Task: estimate the PBEsol+D3(BJ) result for the (110) surface of α-Sn in Fd-3m (7.0 Å film, hydrogen-capped).
Answer: calculated bandgap 0.74 eV
Measurements on bulk Sn (α, Fd-3m) find a band gap of 0.0 eV (0 K).

Task: estimate the HSE06@PBE result for trigonal ZnCdSe₂ in P3m1.
Answer: calculated Eg (direct) 1.640 eV
In the lab, ZnCdSe2 (alloy, F-43m) shows a band gap of 2.1 eV (experimental value quoted from Adachi's 2009 compilation).